Compound & Symmetry & experimental value & Theory & Mean atomic volume [Å^3/atom] \\
\hline
CrB-type ZrPd & - & - & optB86b-vdW & 18.8 \\
C14 NbCr2 & - & NbCr2 (Fd-3m): volume = 14.13 Å³/atom (diffraction) & r2SCAN & 13.8 \\
ordered PdIn0.5Al0.5 & Fm-3m & - & r2SCAN & 15.9 \\
CsCr2Te4 & P2/m & - & r2SCAN & 35.2 \\
Nd2O3 & P-3m1 & Nd2O3 (P321): volume = 15.35 Å³/atom (diffraction) & r2SCAN+rVV10 & 15.3 \\
CaMgCu10 & Pmmm & - & r2SCAN & 14.1 \\
PX-phase PTO & - & volume = 14.65 Å³/atom (293 K, diffraction) & r2SCAN+rVV10 & 14.4 \\
Pr2SiO4(CN2) & P-1 & - & r2SCAN+rVV10 & 13.4 \\